Simulation summary

formula; symmetry; case; method; remark; result; experimental value
fcc Ca; Fm-3m; -; SCAN; -; density of states within about 0.4 eV of the Fermi level 1.054 states/eV per atom; -
NbSe₂; P6₃/mmc; nanosheet, 1-layer; LDA; doubtful: it includes the strain energy of another functional's geometry; formation energy -0.8 eV/atom; -
rock-salt SnSe; Fm3̄m; (1 1 0) surface, slab thickness = 12.6 Å; LDA; -; surface energy 0.4 J/m2; -
L12 Fe₃Pt; -; (1 1 1) surface, slab thickness = 6.4 Å; LDA (VWN); doubtful; spin polarisation near the Fermi level -52.19 %; -
TiMoSi₂; -; (100)-cut slab, about 8 Å thick, orientation given in the ordered crystal's axes, with tantalum in place of the outermost titanium; PBE+rVV10L; -; density of states within about 0.2 eV of the Fermi level 0.599 states/eV per atom; -
Pt₂AgCu₃; Amm2; -; EAM (force field); without LO-TO splitting; highest zone-center phonon 232 cm-1; -
3R-MoS₂; R3m; nanosheet, 2-layer stack; LDA; -; hole mass (harmonic mean over directions) 1.029 m_e; -
CuAu-ordered GaAlN₂; P4̄m2; neutral vacant N site, supercell size: 32 atoms; GGA-PBEsol; doubtful: the moment doesn't fit the electron count, so bands are partly filled on this k-mesh; "net spin moment of the cell 0.872 μB; largest spin moment on one atom 0.096 μB"; -
BaAgAs; P6₃/mmc; substitutional Si on the As site, 1 in every 8 substituted; LDA; doubtful; "net spin moment of the cell 0.104 μB; largest spin moment on one atom 0.009 μB"; -
Sc₂InN₃; Immm; (0 0 1) surface, slab thickness = 4.8 Å; MACE-MPA-0 (machine-learned potential); -; surface energy 2.9 J/m2; -
Hf4Ni4PbSi3; P-43m; neutral Hf vacancy (site 1 of 2), 24-atom cell, from the pure elements; GGA-PBEsol; -; formation energy 5.2 eV; -
wurtzite MgTe; P6₃mc; -; GGA-PBE; -; volume 34 Å³/atom; volume = 33.00 Å³/atom (diffraction)
CoFe; Cmmm; (0 1 0) surface, slab thickness = 4.0 Å; GGA-PBEsol; -; magnetic moment 2.3 μB/atom; -
CoSn₂; I4/mcm; neutral vacant Co site, Sn-rich limit, 24-atom supercell; PET-OMat-S (machine-learned potential); -; formation energy 0.3 eV; -
Fe; -; (0001)-cut slab, approximately 10 Å thick, with Ru on the outermost Fe sites; optB88-vdW; -; "density of states within about 0.2 eV of the Fermi level 1.201 states/eV per atom; spin polarisation near the Fermi level 0.78 %; largest spin moment on one atom 0.438 μB"; -
α-Ti₂O₃; -; (0001) surface, slab thickness = 9.3 Å; r²SCAN; doubtful: it includes the strain energy of another functional's geometry; surface energy 1.8 J/m2; -
LiO; P6̄2m; neutral vacant Li site (site 2 of 2), supercell size: 36 atoms; GGA-PBEsol; -; "mean outward shift of the defect site's first shell of neighbours 0.093 Å; largest shift of a host atom 0.145 Å"; -
rock-salt ZnO; -; neutral H interstitial defect, supercell size: 32 atoms; GGA-PBE; -; "theoretical widest gap near the Fermi level 0.466 eV; theoretical gap between filled and empty levels 0.000 eV"; undoped ZnO (P63mc): band gap = 3.3 eV (298 K)
Li2Sr6SbAsO12; R-3; -; r²SCAN; -; hole mass (harmonic mean over directions) 2.112 m_e; -
MgSnAs₂; R3m; (112̄0) surface, slab thickness = 4.3 Å; RPBE; -; electron affinity 3.9 eV; -
CsLiBr2; P4/nmm; (100) surface, 15.7 Å film; GGA-PBEsol; -; electron affinity 1.7 eV; -
perovskite KNiF₃; Pm3̄m; -; HSE06; doubtful: a missing or small moment may come from starting with too little spin, or none; "theoretical widest gap near the Fermi level 2.606 eV; theoretical gap between filled and empty levels 0.000 eV"; band gap = 6.2 eV (cubic perovskite, approximate value)
FePd; R3̄m; (101̄0) surface, slab thickness = 5.5 Å; GGA-PBE; -; "density of states within about 0.2 eV of the Fermi level 0.933 states/eV per atom; spin polarisation near the Fermi level -63.00 %; largest spin moment on one atom 3.042 μB"; -
TiGeSi₂N₄O₂; P1; -; HSE03; -; theoretical band gap 3.9 eV; -
MnFeP₂S₆; C2; nanosheet, 2-layer stack; rev-vdW-DF2; -; cleavage energy 0.3 J/m2; -
Ag₃In; P3̄m1; (101̄0) surface, slab thickness = 7.8 Å; rev-vdW-DF2; -; work function 4.5 eV; -
AuBr; -; Se substituting for Br in a sheet, 1 in 18; GGA-PBEsol; -; substitution energy 1.0 eV; -
K₃Cl₂Br; P6̄m2; -; GGA-PBE; -; "theoretical widest gap near the Fermi level 4.338 eV; theoretical gap between filled and empty levels 4.338 eV"; -
HfWO₄; Cmmm; (0 1 0) surface, slab thickness = 10.4 Å; GGA-PBEsol; -; work function 3.4 eV; -
SnO₂; -; (100)-cut slab, approximately 12 Å thick, with S on the outermost O sites; r²SCAN; -; ionization potential 6.4 eV; -
Sn₂SSe; -; nanosheet; GGA-PBEsol; -; theoretical band gap 0.8 eV; -
L12-ordered Pt₃Ni; -; neutral Pt-on-Ni antisite defect, supercell size: 32 atoms; GGA-PBE; doubtful; net spin moment of the cell 1.833 μB; -